Ba2LaRuO6 (R-3), at 5 GPa; DFT-PBE; volume 15.4 Å3/atom; vs experiment: Ba2LaRuO6 (P-1) at ambient pressure: volume 15.59 Å³/atom (diffraction)
Li5SbO5 (C2/m), -1.5% uniaxial strain along [001]; DFT-PBE; volume 10.3 Å3/atom; vs experiment: unstrained Li5SbO5 (C2/m): volume 9.64 Å³/atom (diffraction)
Nb3MoSi8 (P2/m); optB86b-vdW; density of states within about 0.4 eV of the Fermi energy 0.300 states/eV per atom
Ta2WC3 (C2/m), +1% biaxial strain in the (001) plane; DFT-PBEsol; density of states within about 0.4 eV of the Fermi energy 0.366 states/eV per atom; strain-induced change in total energy 4.323 meV/atom; half-trace of the in-plane stress tensor (compression negative) 6.401 GPa
MgS (Fm-3m), on the lattice of MgSe; DFT-PBEsol; Voigt–Reuss–Hill shear modulus 33.08 GPa; polycrystalline Young's modulus (Hill) 77.67 GPa; elastic tensor component C11 66.66 GPa; elastic tensor component C12 26.26 GPa; elastic tensor component C44 46.03 GPa
ordered Ga0.8In0.2N (R-3m); DFT-PBEsol; unit cell dimension a 3.044 Å; lattice constant c 37.44 Å; mass density 7.688 g/cm³; average distance from each atom to its closest neighbor 2.139 Å; shortest N–X distance (X in the first shell) 2.113 Å; longest N bond length in the first coordination shell 2.269 Å
Li2TaPO6 (R3); PW91; CBM effective mass 1.33 m_0
Ba (I4/mmm); DFT-PBEsol; bulk modulus K 9 GPa; vs experiment: Ba (bcc, Im-3m): bulk modulus 10.3 GPa
Ba2ZrNbO6 (P4/mmm), -2.4% biaxial strain in the (100) plane, other dimensions held; DFT-PBEsol; density of states within about 0.2 eV of the Fermi energy 0.195 states/eV per atom; strain-induced change in total energy 24.27 meV/atom; half-trace of the in-plane stress tensor (compression negative) -11.88 GPa
TiWNi4 (C2/m), -1% biaxial strain in the (010) plane; DFT-PBE; longest W bond length in the first coordination shell 2.784 Å; strain perpendicular to the (010) plane 1.301 %
SnSSe, isolated sheet, +2% biaxial strain in its plane; DFT-PBEsol; average distance from each atom to its closest neighbor 2.638 Å; geometric thickness (center to center of the outermost atoms) 3.187 Å; shortest Sn–X distance (X in the first shell) 2.600 Å; longest Sn bond length in the first coordination shell 2.711 Å
ordered WS0.5Se1.5, isolated sheet; HSE03; theoretical min. direct gap 1.913 eV
t-HfO2, -1% biaxial strain in the (001) plane; DFT-PBE (remark: doubtful); orientationally averaged effective hole mass (harmonic average) 1.208 m_0
α-SnO (P4/nmm), started as Cmce; DFT-PBEsol (remark: doubtful: it includes the strain energy of another functional's geometry); energy per atom referenced to the P4/nmm structure 0.030 meV/atom
NbSe2, isolated sheet, -2.4% biaxial strain in its plane; DFT-PBEsol; density of states within about 0.2 eV of the Fermi energy 0.894 states/eV per atom; strain-induced change in total energy 15.99 meV/atom; avg. in-plane σ_2D (tension > 0) -3.305 N/m
ordered SnS0.5Se1.5 (P3m1), -2.25% biaxial strain in the (0001) plane, other dimensions held; PBE+D3(BJ) (remark: doubtful); orientationally averaged effective hole mass (harmonic average) 0.486 m_0
YTe (F-43m); DFT-PBE; density of states within about 0.2 eV of the Fermi energy 0.709 states/eV per atom; average Fermi velocity 4.449 10⁵ m/s; Voigt–Reuss–Hill shear modulus 1.95 GPa; polycrystalline Young's modulus (Hill) 5.76 GPa; energy per atom referenced to the P-6m2 structure 407.2 meV/atom
FeSbTe4 (P2/m), +5.4% shear strain between [010] and [001]; DFT (LDA); density of states within about 0.2 eV of the Fermi energy 0.632 states/eV per atom
ZrWO5 (I4mm), at 5 GPa; MACE-MPA-0 (machine-learned potential); volume 19.0 Å3/atom
CaCu5-type LaNi5 (P6/mmm), +1.6% biaxial strain in the (0001) plane, other dimensions held; DFT-PBEsol; net magnetic moment μ 0.24 μB/atom
InBi (Fm-3m); SevenNet-0 (machine-learned potential); volume 31.6 Å3/atom; vs experiment: InBi (P4/nmm): volume 29.88 Å³/atom (diffraction)
Cu2NCl (P3m1); DFT-PBEsol; volume 14.1 Å3/atom
NiB (P63/mmc), +3% biaxial strain in the (0001) plane; DFT-PBEsol; density of states within about 0.2 eV of the Fermi energy 0.558 states/eV per atom; average Fermi velocity 3.680 10⁵ m/s; strain-induced change in total energy 13.01 meV/atom; half-trace of the in-plane stress tensor (compression negative) 8.535 GPa
ordered W0.5Mo0.5O3 (Amm2), at 6 GPa; GLLB-SC (remark: doubtful); CBM effective mass 0.54 m_0
KAgO (P63/mmc); SevenNet-0 (machine-learned potential); volume 20.4 Å3/atom; vs experiment: KAgO (I-4m2): volume 22.20 Å³/atom (diffraction)
quaternary Heusler MnFeCoSi, on the lattice of RuFeCoSi; DFT (LDA); net magnetic moment μ 0.96 μB/atom; vs experiment: unstrained MnFeCoSi (F-43m): saturation moment per atom 1.012 μB (5 K, SQUID magnetometry)
Al3PAsSb (Cm); PET-OMat-S (machine-learned potential) (remark: without LO-TO splitting); highest-frequency Γ mode without LO–TO splitting 404 cm^-1
EuGeN2 (P3m1); DFT-PBE; theoretical band gap 0.00 eV
zinc-blende HfC (F-43m), +1.2% uniaxial strain along [111]; DFT-PBEsol; min. optical phonon freq. at Γ (imag. as negative) 556.9 cm^-1
AgNi2Al (F-43m), at 6 GPa; DFT-PBE; density of states within about 0.2 eV of the Fermi energy 0.585 states/eV per atom; average Fermi velocity 5.536 10⁵ m/s
Cr3GaB4 (Pmmm); DFT-PBE; ΔE_f -0.34 eV atom⁻¹
ThRh2Si2 (I4/mmm); PET-OMat-S (machine-learned potential); volume 17.2 Å3/atom